| formula | space group | system | method | remark | ionisation energy [eV] | lab value |
|---|---|---|---|---|---|---|
| cubic lanthanum trihydride | - | (110) surface plane, 11.8 Å film | LDA | - | 2.89 | - |
| BiSbSeTe2 | R3m | sheet, 1 layer | GGA-PBE | - | 5.16 | - |
| CaBe₂As₂ | #164 | (11-20) surface plane, 7.7 Å film | HSE06@PBE | - | 4.42 | - |
| GaP | - | (10-10) film, about 10 Å thick, with As for the outermost P | AM05 | - | 4.66 | - |
| Al₅P₃As₂ | #160 | (11-20) surface plane, 3.9 Å film | GGA-PBEsol | - | 5.88 | - |
| Sb₄S₃Te₃ | #8 | two-dimensional (2D) nanosheet, 1 layer | LDA | - | 5.28 | - |
| InCu3O2 | R-3m | (0001) surface, 13.0 Å film | PBE+U | - | 4.37 | - |
| 1T-SnSe2 | P-3m1 | sheet, 3 layers | RPBE+D3 | - | 6.00 | - |
| alpha-titanium trichloride | #148 | two-dimensional (2D) nanosheet, 1 layer | HSE06 | doubtful: this k-mesh is coarse for a metal | 6.96 | - |
| InBAlAs3 | Imm2 | (100) surface, 3.8 Å film | r²SCAN | - | 4.69 | - |
| titanium dioxide | #180 | (10-11) surface plane, 7.8 Å film | HSE06 | - | 8.97 | TiO2 (phase not stated): ionisation energy 7.3 eV |
| r-boron nitride | #160 | two-dimensional (2D) nanosheet, 5 layers | LDA | doubtful | 5.55 | - |
| t-lanthanum vanadate | - | (110) surface plane, 7.9 Å film | GGA-PBEsol | - | 7.18 | - |
| GaAlP₂ | #115 | (100) surface plane, 17.5 Å film | GGA-PBEsol | - | 5.51 | - |
| GeSiP₂ | - | two-dimensional (2D) nanosheet | GGA-PBEsol | - | 5.74 | - |
| barium hydride chloride | - | thin (100)-oriented layer, about 9 Å thick, with Sr for the outermost Ba | GGA-PBEsol | - | 5.54 | - |
| zirconia | - | thin (100)-oriented layer, about 8 Å thick, with Se for the outermost O | LDA | - | 6.62 | - |
| InS | P63/mmc | sheet, 2 layers | PBEsol+D3 | - | 6.11 | - |
| Bi₃SbS₃Te₃ | #8 | (010) surface plane, 6.3 Å film | GGA-PBE | - | 4.77 | - |
| Mg₃Zn₂HgO₆ | #5 | (100) surface plane, 4.9 Å film | PBE0+D4 | - | 7.17 | - |
| wurtzite cadmium selenide | #186 | (11-20) surface plane, 8.6 Å film | HSE06@PBE | - | 6.37 | CdSe (P63mc): ionisation energy 6.62 eV (photoemission) |
| PtPdSe2S2 | P21/c | (010) surface, 5.6 Å film | GGA-PBE | - | 5.12 | - |
| vacancy-ordered double perovskite potassium hexabromoplatinate(IV) | - | (111) surface plane, 12.2 Å film | GGA-PBE | - | 6.26 | - |
| magnesium oxide | #225 | (110) surface plane, 6.0 Å film | MS2 | - | 4.83 | MgO (Fm-3m): ionisation energy 6.7 eV (MIES) |
| w-indium nitride | - | (10-10) surface plane, 9.3 Å film | r²SCAN | - | 5.21 | - |
| cuprite (cuprous oxide) | - | (111) surface plane, 4.9 Å film | GGA-PBEsol | - | 5.25 | ionisation energy 5.78 eV ((111) face, 90 K, 6 eV laser photoemission) |
| rutile germanium dioxide | - | (100) surface plane, 11.2 Å film | HSE06@PBE | - | 9.71 | - |
| SrMgF4 | Cmc21 | (010) surface, 14.7 Å film | GGA-PBE | - | 7.93 | - |
| beta-NaFeO2-type lithium indium diselenide | - | (010) surface plane, 8.6 Å film | GGA-PBE | - | 6.01 | - |
| orthorhombic perovskite cesium lead bromide | - | (010) surface plane, 9.3 Å film | PW91 | - | 6.05 | CsPbBr3 (Pnma): ionisation energy 5.91 eV (film, UPS) |
| Hg₄ZnS₅ | #160 | (11-20) surface plane, 6.2 Å film | GGA-PBE | - | 5.72 | - |
| cesium oxide | #166 | (11-20) surface plane, 10.7 Å film | PBE+D3(BJ) | - | 2.12 | - |